CuRuO4 [Pnc2] was studied in HSE06 hybrid DFT, where its computed direct gap Eg^dir equals 1.22 eV, its crystallographic density Dx equals 6.39 g/cc and its energy relative to competing phases equals 191 meV atom⁻¹.

Within HSE06 hybrid DFT, Magnéli phase O₁₃V₇ is found to have a computed direct gap Eg^dir of 1.45 eV, a crystallographic density Dx of 4.66 g/cc and an energy relative to competing phases of 20 meV atom⁻¹.

Within HSE06 hybrid DFT, alpha-AlH₄Li is found to have a computed direct gap Eg^dir of 6.05 eV.

Within HSE06 hybrid DFT, tetragonal CsH₂KO₂ [I4/mcm] is found to have a computed direct gap Eg^dir of 5.47 eV.

zinc-blende SZn was studied in r²SCAN+rVV10, where its computed direct gap Eg^dir equals 2.70 eV. Experimentally, it has a band gap of 3.7 eV (zincblende, 300 K).

Within HSE06 hybrid DFT, cubic OSZr is found to have a computed direct gap Eg^dir of 4.24 eV.

Within HSE06 hybrid DFT, zinc-blende InP [F4̄3m] is found to have a computed direct gap Eg^dir of 1.36 eV. In experiments on it, the band gap is 1.34 eV (zinc blende, 300 K).

Within HSE06 hybrid DFT, trigonal F₆KLiTi [P312] is found to have a computed direct gap Eg^dir of 7.35 eV.

HP-Bi₂O₃ [P31c] was studied in HSE06 hybrid DFT, where its computed direct gap Eg^dir equals 2.58 eV. In experiments on Bi2O3 (β, tetragonal, P-421c), the band gap is 2.58 eV.

Within HSE06 hybrid DFT, triclinic C₄H₆O₂S₂ [P1̄] is found to have a computed direct gap Eg^dir of 3.78 eV.

Within HSE06 hybrid DFT, herzenbergite (SSn) is found to have a computed direct gap Eg^dir of 1.48 eV. In the lab, it shows a smallest direct gap of 1.39 eV (alpha-SSn, orthorhombic Pnma, single crystal, 27 K, spectroscopic ellipsometry).

triclinic Cl₄NaY [P1̄] was studied in HSE06 hybrid DFT, where its computed direct gap Eg^dir equals 5.86 eV and its computed band gap in the presence of spin-orbit coupling equals 5.80 eV.

Within HSE06 hybrid DFT, beta-AsLiSe₂ is found to have a computed direct gap Eg^dir of 1.24 eV. Experimentally, AsLiSe2 (Cc) has a band gap of 1.11 eV (powder).

triclinic B₁₀Ba₂O₁₇ [P1̄] was studied in HSE06 hybrid DFT, where its computed direct gap Eg^dir equals 7.72 eV.

Within HSE06 hybrid DFT, rhombohedral BrNSr₂ [R3̄m] is found to have a computed direct gap Eg^dir of 2.94 eV.

Ag2BeSnSe4 [I-4] was studied in HSE06 hybrid DFT, where its computed direct gap Eg^dir equals 1.41 eV and its computed band gap in the presence of spin-orbit coupling equals 1.35 eV.

Within HSE06 hybrid DFT, trigonal MgSc₆Se₁₄Si₂ [P3] is found to have a computed direct gap Eg^dir of 2.15 eV.

Within HSE06 hybrid DFT, Ag2CdSiS4 [Pmn21] is found to have a computed direct gap Eg^dir of 2.20 eV. When it is measured, the band gap is 2.56 eV (powder, diffuse reflectance).

Within HSE06 hybrid DFT, monoclinic NbO₈V₃ [Cm] is found to have a computed direct gap Eg^dir of 2.42 eV, a crystallographic density Dx of 4.28 g/cc and an energy relative to competing phases of 22 meV atom⁻¹.

monoclinic AlPRb [C2/m] was studied in HSE06 hybrid DFT, where its computed direct gap Eg^dir equals 1.61 eV.

Within HSE06 hybrid DFT, cubic Gd₃InO₆ [Ia3̄] is found to have a computed direct gap Eg^dir of 3.71 eV.

Within HSE06 hybrid DFT, monoclinic Bi₂O₆S [C2/c] is found to have a computed direct gap Eg^dir of 4.33 eV.

Within HSE06 hybrid DFT, tetragonal BeN₄Sn₂Zn [I4̄] is found to have a computed direct gap Eg^dir of 1.71 eV and a computed band gap in the presence of spin-orbit coupling of 1.71 eV.

Within HSE06 hybrid DFT, hexagonal Ca₄H₁₄Mg₃ [P6̄2m] is found to have a computed direct gap Eg^dir of 4.31 eV.

cubic Li₂S was studied in HSE06 hybrid DFT, where its computed direct gap Eg^dir equals 5.35 eV.

Within HSE06 hybrid DFT, trigonal CHf₂N₄ [P3̄m1] is found to have a computed direct gap Eg^dir of 3.90 eV.

CuGaSnSe4 [I-4] was studied in HSE06 hybrid DFT, where its computed direct gap Eg^dir equals 1.41 eV.

Within HSE06 hybrid DFT, BiScO4 [Cmmm] is found to have a computed direct gap Eg^dir of 1.75 eV.

orthorhombic ordered Sb₂Se₁.₅S₁.₅ [Pmc2₁] was studied in HSE06 hybrid DFT, where its computed direct gap Eg^dir equals 1.78 eV. Measurements on Sb2Se1.5S1.5 (alloy, Pnma) find a band gap of 1.33 eV (nanostructure, optical absorption).

Within HSE06 hybrid DFT, tetragonal Ga₃Rb [I4̄m2] is found to have a computed direct gap Eg^dir of 0.78 eV and a computed band gap in the presence of spin-orbit coupling of 0.57 eV.

Within HSE06 hybrid DFT, TaVO4 [I41md] is found to have a computed direct gap Eg^dir of 2.81 eV.

tetragonal AgBaFS [P4/nmm] was studied in HSE06 hybrid DFT, where its computed direct gap Eg^dir equals 2.52 eV.